{"formula": "SrHfSn2O6", "sg": "F-43m, No. 216", "xc": "DFT-r2SCAN", "remark": "doubtful", "harmonic average of the effective mass of holes over crystal directions [m_e]": 1.035}
{"formula": "Ag2HfWO6", "sg": "Fm-3m, No. 225", "xc": "DFT-r2SCAN", "harmonic average of the effective mass of holes over crystal directions [m_e]": 1.742}
{"formula": "CsNa2SbSe4", "sg": "I-42m", "case": "+1.6% uniaxial strain along [100], other dimensions held", "xc": "DFT-PBEsol", "harmonic average of the effective mass of holes over crystal directions [m_e]": 2.005, "total energy per atom referenced to zero strain [meV/atom]": 0.871, "stress along the uniaxial loading direction (positive for tension) [GPa]": 0.577}
{"formula": "orthorhombic FeSi2", "case": "(100) biaxial strain, ε = -1.5%", "xc": "DFT-r2SCAN", "remark": "doubtful: two programs disagree under PBEsol", "harmonic average of the effective mass of holes over crystal directions [m_e]": 0.254, "experiment": "unstrained FeSi2 (Cmce): hole mass 0.9 m_e (multi-band fit to Udono's measured conductivity)"}
{"formula": "Ba5Bi2O2", "sg": "P4/mmm, No. 123", "xc": "MS-B86bl", "harmonic average of the effective mass of holes over crystal directions [m_e]": 0.195}
{"formula": "Cd3Zn5S4Se4", "sg": "P3m1, No. 156", "case": "2 GPa", "xc": "DFT-PBEsol", "harmonic average of the effective mass of holes over crystal directions [m_e]": 0.344}
{"formula": "BiPTe2S4", "sg": "P1, No. 1", "xc": "DFT-PBEsol", "remark": "doubtful", "harmonic average of the effective mass of holes over crystal directions [m_e]": 0.886}
{"formula": "InAlB2N4", "sg": "I-42m, No. 121", "xc": "DFT-HSE06", "remark": "doubtful", "harmonic average of the effective mass of holes over crystal directions [m_e]": 0.628}
{"formula": "Mg2SbN3", "sg": "C2/c, No. 15", "xc": "DFT-PBEsol", "harmonic average of the effective mass of holes over crystal directions [m_e]": 0.538, "polycrystalline shear modulus in the Voigt-Reuss-Hill approximation [GPa]": 66.06, "Hill-averaged Young's modulus [GPa]": 169.4, "Poisson's ratio from the Hill-averaged bulk and shear moduli": 0.282, "longitudinal wave velocity of the polycrystalline aggregate [km s⁻¹]": 6.862}
{"formula": "CoSb2-type IrN2", "case": "uniaxial strain ε = -0.5% along [010]", "xc": "GLLB-SC", "harmonic average of the effective mass of holes over crystal directions [m_e]": 0.393}
{"formula": "Y6WS12", "sg": "R-3, No. 148", "case": "(0001) biaxial strain, ε = -1.6%", "xc": "TASK", "harmonic average of the effective mass of holes over crystal directions [m_e]": 0.693}
{"formula": "C16H10HgN4O2", "sg": "P-1, No. 2", "case": "2 GPa", "xc": "r²SCAN+D3(BJ)", "harmonic average of the effective mass of holes over crystal directions [m_e]": 1.393}
{"formula": "MgGaSiN3", "sg": "Cc, No. 9", "case": "(001) biaxial strain, ε = -1%", "xc": "DFT-HSE06", "remark": "doubtful", "harmonic average of the effective mass of holes over crystal directions [m_e]": 1.234}
{"formula": "Hf2PtS6", "sg": "C2/m, No. 12", "case": "6 GPa", "xc": "r²SCAN+D3(BJ)", "remark": "doubtful", "harmonic average of the effective mass of holes over crystal directions [m_e]": 0.756}
{"formula": "LaNiNb2O7F", "sg": "P4/mmm, No. 123", "xc": "DFT-r2SCAN", "harmonic average of the effective mass of holes over crystal directions [m_e]": 1.258, "max. atomic spin moment m_s [Bohr magnetons]": 1.760}
{"formula": "IrTe6Br3", "sg": "R-3c, No. 167", "case": "uniaxial strain ε = +0.75% along [0001]", "xc": "r²SCAN+rVV10", "harmonic average of the effective mass of holes over crystal directions [m_e]": 0.656, "total energy per atom referenced to zero strain [meV/atom]": 0.301, "stress along the uniaxial loading direction (positive for tension) [GPa]": 0.446}
{"formula": "AgSc4AlSe8", "sg": "P-42m", "xc": "MS2", "harmonic average of the effective mass of holes over crystal directions [m_e]": 1.195}
{"formula": "SiSe2", "sg": "I4/mcm, No. 140", "xc": "r²SCAN+D3(BJ)", "harmonic average of the effective mass of holes over crystal directions [m_e]": 1.488}
{"formula": "Cd3ZnSe4", "sg": "P-43m, No. 215", "case": "fixed Cd3ZnS4 cell", "xc": "DFT-PBEsol", "harmonic average of the effective mass of holes over crystal directions [m_e]": 0.200}
{"formula": "AlSiO3", "sg": "P-31m", "case": "-2% uniaxial strain along [1-100]", "xc": "TASK", "harmonic average of the effective mass of holes over crystal directions [m_e]": 0.886}
{"formula": "Mg2PbCl6", "sg": "P-31m, No. 162", "case": "(0001) biaxial strain, ε = -1.5%", "xc": "DFT-PBEsol", "remark": "doubtful", "harmonic average of the effective mass of holes over crystal directions [m_e]": 1.379}
{"formula": "InGaPAs", "sg": "Pmm2, No. 25", "case": "(001) biaxial strain, ε = +0.8%", "xc": "DFT-r2SCAN", "harmonic average of the effective mass of holes over crystal directions [m_e]": 0.132, "total energy per atom referenced to zero strain [meV/atom]": 0.949, "average in-plane normal stress (+ tensile, − compressive) [GPa]": 0.821}
{"formula": "SrS", "sg": "Pm-3m, No. 221", "xc": "v2-sregTM", "harmonic average of the effective mass of holes over crystal directions [m_e]": 0.456}
{"formula": "CsBrF2", "sg": "R-3m, No. 166", "xc": "DFT-r2SCAN", "remark": "doubtful", "harmonic average of the effective mass of holes over crystal directions [m_e]": 3.555}
{"formula": "C7H5As", "sg": "Pc, No. 7", "xc": "DFT (LDA)", "remark": "doubtful", "harmonic average of the effective mass of holes over crystal directions [m_e]": 2.070}
{"formula": "AlSb", "sg": "F-43m, No. 216", "xc": "DFT-PBEsol", "harmonic average of the effective mass of holes over crystal directions [m_e]": 0.176, "experiment": "hole mass 0.4 m_e (zincblende, 300 K)"}
{"formula": "GeSi5", "sg": "P-3m1, No. 164", "case": "uniaxial strain ε = -2% along [0001]", "xc": "DFT (LDA)", "remark": "doubtful: the gap is so narrow that the bands may be inverted", "harmonic average of the effective mass of holes over crystal directions [m_e]": 0.203}
{"formula": "CsH3Zn2S2O10", "sg": "C2/m", "xc": "DFT-PBEsol", "harmonic average of the effective mass of holes over crystal directions [m_e]": 2.150, "polycrystalline shear modulus in the Voigt-Reuss-Hill approximation [GPa]": 17.36, "Hill-averaged Young's modulus [GPa]": 42.56, "Poisson's ratio from the Hill-averaged bulk and shear moduli": 0.226, "longitudinal wave velocity of the polycrystalline aggregate [km s⁻¹]": 3.705}
{"formula": "KHgN3O6", "sg": "R3, No. 146", "xc": "BEEF-vdW", "remark": "doubtful", "harmonic average of the effective mass of holes over crystal directions [m_e]": 1.588}
{"formula": "LiZnSeH", "sg": "R-3m, No. 166", "xc": "DFT-PBEsol", "harmonic average of the effective mass of holes over crystal directions [m_e]": 0.479}
{"formula": "CsGaTe2", "sg": "Ama2", "case": "+1.5% shear strain between [100] and [001]", "xc": "HLE17", "remark": "doubtful", "harmonic average of the effective mass of holes over crystal directions [m_e]": 1.322}
{"formula": "MgZn3SeTe3", "sg": "P3m1, No. 156", "case": "fixed MgCd3SeTe3 cell", "xc": "DFT-r2SCAN", "harmonic average of the effective mass of holes over crystal directions [m_e]": 0.278}